First-principles data

compound  symmetry  case  method  calculated minimum direct band gap [eV]  experiment
GaB3N2As2  Pmm2  at 4 GPa  GLLB-SC  1.084  -
ZrMg4N4  P-43m  -  PBE  2.797  -
anatase-type ZrO2  I41/amd  -  HSE06  5.809  ZrO2 (monoclinic, P21/c): smallest direct gap 5.3 eV (electron energy loss spectroscopy)
LiNaB2O4  I-4  -  SCAN  7.463  -